DFT results

kyawthuite (BiSbO4) was studied in r2SCAN, harmonic (remark: without LO-TO splitting), where its ω_max(Γ) equals 774 cm^-1. Experimentally, BiSbO4 (C2/c) has a highest zone-centre phonon of 783 cm⁻¹ (powder, Raman).
KCl (potassium chloride) was studied in B3LYP (remark: without LO-TO splitting), where its ω_max(Γ) equals 127 cm^-1. Measurements on it find a highest zone-centre phonon of 145.4 cm⁻¹.